Simulation summary

According to r2SCAN+D3(BJ), CuSbSeTe [R-3m] has a theoretical direct band gap of 0.666 eV.
At the rev-vdW-DF2 level, SbGa3Se6 [P21/m] (using the SbAs3Se6 cell parameters) shows a theoretical direct band gap of 0.623 eV.
According to r2SCAN, NaLiMgZrSe4 [P2/m] (ε = -1.5% along [100], all other strain components zero) has a theoretical direct band gap of 0.814 eV.
At the HSE06 level, scheelite LuNbO4 [I41/a] shows a theoretical direct band gap of 5.576 eV and a hole conductivity effective mass (directional harmonic mean) of 2.025 m0.
According to PBEsol+U, Pb2HfTiO6 [P4/mmm] has a theoretical direct band gap of 1.998 eV.
At the r2SCAN+rVV10 level, Rb5CuO2Te [P4/mmm] (using the Cs5CuO2Te cell parameters) shows a theoretical direct band gap of 0.802 eV.
At the HSE06@PBE level, ordered Mg0.75Zn0.25O [Pmmm] (-1% isotropic strain within the (100) plane) shows a theoretical direct band gap of 5.546 eV.
At the MVS level, In2O3 [Cmc21] shows a theoretical direct band gap of 2.134 eV. In experiments on In2O3 (cubic bixbyite, Ia-3), the band gap is 2.7 eV (single crystal, photoemission).
At the WC level, PbGe3Te4 [R3m] shows a theoretical direct band gap of 0.696 eV.
According to PBEsol0, Li2AgF3 [P-3m1] has a theoretical direct band gap of 5.040 eV.
According to DD-r2SCANH, KBaP [F-43m] has a theoretical direct band gap of 2.349 eV.
At the PBEsol+D3 level, BiO2 [C2/c] shows a theoretical direct band gap of 1.187 eV. In the lab, BiO2 (C2/c) shows an optical gap of 2.0 eV (monoclinic, powder, UV-Vis diffuse reflectance).
According to HSE06, scheelite-type SrMoO4 (at a pressure of 12 GPa) has a theoretical direct band gap of 5.364 eV.
At the DD-r2SCANH level, PbB2ZrO6 [R-3] shows a theoretical direct band gap of 6.544 eV.
At the non-SCC DFTB+LJ (tight binding) level, MoS2 [P-6m2] shows a theoretical direct band gap of 2.214 eV.
At the MN12-SX level, Ca2Al2S5 [P-3m1] (on the lattice of Ca2Al2Se5) shows a theoretical direct band gap of 2.553 eV.